Calculated properties

CsNbO3 (P4mm) | AM05 | calculated band-gap energy: 1.60 eV
purple gold (AuAl₂), biaxially strained by -0.5% in the (111) plane | PET-OMat-S (machine-learned potential) | V/N: 18.5 Å³ per atom; vs expt.: unstrained AuAl2 (Fm-3m): volume 18.00 Å³/atom (diffraction)
thortveitite-type indium pyrosilicate | GLLB-SC | calculated minimum direct band gap: 5.640 eV
Zn2Sc6O (Fm-3m) | HSEsol | V/N: 18.3 Å³ per atom
monoclinic sodium hydroselenide (NaHSe) (C2, No. 5), lattice fixed to that of NaHS | EV93 | calculated minimum direct band gap: 3.300 eV
rhombohedral ordered InP₀.₅As₀.₅ (R3m, No. 160), ε_biax = +3% in the (0001) plane, all other strains zero | r²SCAN | E_strained − E_unstrained: 21.56 meV per atom | average of the two in-plane principal stresses (tension taken as positive): 3.956 GPa
rhombohedral BaPdCuGa (R3m, No. 160), biaxially strained by -3% in the (0001) plane | r²SCAN | electronic DOS in a window of about ±0.2 eV centered on the Fermi energy: 0.578 states/eV per atom | Fermi velocity averaged over the Fermi surface: 5.526 10⁵ m/s | average of the two in-plane principal stresses (tension taken as positive): -4.327 GPa
ε-indium(II) selenide, strained +2.25% in shear between [1-100] and [0001] | PET-OMAD-S+D3(BJ) (machine-learned potential) | minimum optical phonon frequency ω_min at the Γ point (imaginary modes negative): 22.38 cm⁻¹
rhombohedral BeZnTe₂ (R3m, No. 160), biaxially strained by +3% in the (0001) plane | r²SCAN | V/N: 26.8 Å³ per atom
monoclinic magnesium pyrovanadate (Mg₂V₂O₇) (C2/m, No. 12), biaxially strained by -0.5% in the (100) plane | r²SCAN | V/N: 12.0 Å³ per atom; vs expt.: unstrained Mg2V2O7 (P-1): volume 12.13 Å³/atom (diffraction)
PtAu3 (C2/m), +1.2% biaxial strain in the (001) plane | HISS+SOC | calculated band-gap energy: 0.00 eV
trigonal InGaSTe (P-3m1, No. 164), biaxially strained by -0.5% in the (0001) plane | LDA | V/N: 26.7 Å³ per atom
B2 PdAl (Pm-3m), +2.25% shear strain between [110] and [001] | MACE-MPA-0 (machine-learned potential) | E_strained − E_unstrained: 1.744 meV per atom | shear component of the stress tensor: 1.732 GPa
tetragonal SrPbO₂ (P4mm, No. 99) | r2SCAN+rVV10 (remark: doubtful: the cell and its end members may not have kept one structure) | energy relative to the composition-weighted average of PbO and SrO in their P4/nmm forms: -3.609 meV per atom
tetragonal BaSr₃Ni₄Si₄ (I4mm, No. 107) | PBEsol | electronic DOS in a window of about ±0.4 eV centered on the Fermi energy: 0.691 states/eV per atom | G_Hill: 20.03 GPa | VRH-averaged elastic modulus E: 48.67 GPa | highest Gamma-point phonon wavenumber of the calculated cell: 360.7 cm⁻¹ | energy relative to the composition-weighted average of BaNiSi and SrNiSi in their P4/nmm forms: -0.062 meV per atom | ν (Hill average): 0.215
monoclinic Cs₂InGaSe₄ (C2, No. 5) | PBEsol | polycrystalline longitudinal elastic wave velocity v_l: 2.136 km s⁻¹ | transverse sound velocity v_t of the polycrystalline aggregate: 1.159 km s⁻¹ | elastic-constant Debye temperature T_D: 117.8 K
rhombohedral GaBP₂ (R3m, No. 160), biaxially strained by +2% in the (0001) plane | GW (G₀W₀@r2SCAN) | calculated minimum direct band gap: 1.932 eV
orthorhombic BeZn₄SeTe₄ (Imm2, No. 44), biaxially strained by +0.75% in the (001) plane | HSE06 | calculated minimum direct band gap: 2.346 eV
tetragonal LaCuGa₆ (P4/mmm, No. 123), lattice fixed to that of LaAgGa₆ | r²SCAN | bulk resistivity at room temperature: 22.2 μΩ·cm
Heusler MnPd₂In, at 10 gigapascals | HSE06 | electronic DOS in a window of about ±0.2 eV centered on the Fermi energy: 0.325 states/eV per atom | spin polarisation in the vicinity of the Fermi level: -13.20 % | highest spin moment of any atom: 4.445 μ_B; vs expt.: MnPd2In (Fm-3m) at ambient pressure: ordered moment 4.3 μB (for Mn, by neutron diffraction)
cubic Li₆PO₅F (F-43m, No. 216) | BLYP | average high-frequency dielectric constant: 2.360 | direction-averaged n(0): 1.536 | birefringence Δn (n_e − n_o): 0.000
cubic rhenium(VI) oxide (Pm-3m, No. 221) | r²SCAN (remark: without LO-TO splitting) | highest Γ-point phonon frequency: 708 cm⁻¹
tetragonal Pd₃CuIn₂ (P4/mmm, No. 123) | HSE12s | electronic DOS in a window of about ±0.2 eV centered on the Fermi energy: 0.274 states/eV per atom
monoclinic La₂AgIn₃ (Cm, No. 8) | r²SCAN | V/N: 27.4 Å³ per atom